Simulation summary

1. TaNbO5 (#10), (100) plane strained biaxially by +1%: SevenNet-0 (machine-learned potential) mean atomic volume 13.0 Å^3/atom
2. B3 aluminum phosphide: DFT-PBE (remark: without LO-TO splitting) maximum zone-center phonon frequency (no LO-TO splitting) 427 cm⁻¹; vs lab value: zone-centre TO phonon = 54.6 meV, or 440 cm⁻¹ (300 K)
3. EuRu2GaAs (#107): DFT-PBE highest spin magnetic moment among all atomic sites 6.474 μB
4. InAlGa2S6 (Cm), +0.75% uniaxial strain along [010]: DFT-PBEsol average electron effective mass 0.17 m_e
5. Zn3S2Se (P3m1), -1% biaxial strain in the (0001) plane: Stillinger-Weber (force field) energy relative to the unstrained structure 1.711 meV/atom, direction-averaged in-plane stress σip (positive for tension) -1.335 GPa
6. SrCdDySbO6 (#216): MACE-MPA-0 (machine-learned potential) mean atomic volume 14.5 Å^3/atom
7. Au2ClBr (#38): PET-MAD-S 1.6 (machine-learned potential) lowest Γ-point phonon frequency excluding acoustic modes (imaginary reported as negative) 21.36 cm⁻¹
8. Sc2InAl3N6 (#38): PBE+rVV10L theoretical minimum direct band gap 0.892 eV
9. Sc6BN7 (#12): SevenNet-0 (machine-learned potential) lowest Γ-point phonon frequency excluding acoustic modes (imaginary reported as negative) -923.3 cm⁻¹
10. HfZrVN3 (#44): DFT-PBE E_f -1.42 eV atom⁻¹
11. FeMnO2 (#12): DFT-PBE highest spin magnetic moment among all atomic sites 3.906 μB
12. Sr2Ti2O3Se3 (Cmmm): DFT-PBE cell parameter a 7.593 Å, lattice parameter b 9.461 Å, c-axis lattice parameter 5.215 Å, calculated density 4.928 g/cc, avg. NN distance rNN 2.369 Å, shortest O–neighbor distance in the first coordination shell 1.942 Å
13. rock-salt tin monosulfide (#225): DFT-r2SCAN mean atomic volume 24.4 Å^3/atom; vs lab value: volume = 24.39 Å³/atom (diffraction)
14. MnSbSe2I (C2/m), no spin: DFT (LDA) mean atomic volume 22.3 Å^3/atom; vs lab value: MnSbSe2I (C2/m): volume = 27.15 Å³/atom (153 K, diffraction)
15. YAH (yttrium orthoaluminate), (11-20) plane strained biaxially by +3%: DFT-PBE theoretical minimum direct band gap 3.669 eV
16. Si2GeO6 (#5), uniaxial strain ε = +0.75% along [100]: GLLB-SC (remark: doubtful) directionally averaged hole effective mass (harmonic mean) 4.098 m_e
17. CsAgMgSe2 (P-4m2): DFT (LDA) (remark: doubtful) directionally averaged hole effective mass (harmonic mean) 1.427 m_e
18. SnSi3C4 (#38): PET-OMat-S (machine-learned potential) Voigt–Reuss–Hill shear modulus 140.5 GPa, Young's modulus (Voigt–Reuss–Hill average) 333.7 GPa
19. Cu2HgTiS4 (#121): DFT-PBEsol average electron effective mass 0.64 m_e
20. PbCaZr2O6 (#123): PBEsol+U theoretical minimum direct band gap 2.852 eV
21. VCoSi (F-43m): DFT-r2SCAN (remark: doubtful: it includes the strain energy of another functional's geometry) E_f -0.54 eV atom⁻¹
22. Hf2Sn2PtTe10 (#156): SCAN DOS near EF (about ±0.4 eV) 0.335 states/eV per atom
23. MoPt2Si3 (#26), uniaxial strain ε = -0.5% along [001]: DFT-PBEsol mean atomic volume 14.5 Å^3/atom; vs lab value: unstrained MoPt2Si3 (Pmc21): volume = 14.57 Å³/atom (293 K, diffraction)
24. Zn5S4Te (#166): PET-MAD-S 1.6 (machine-learned potential) (remark: without LO-TO splitting) maximum zone-center phonon frequency (no LO-TO splitting) 295 cm⁻¹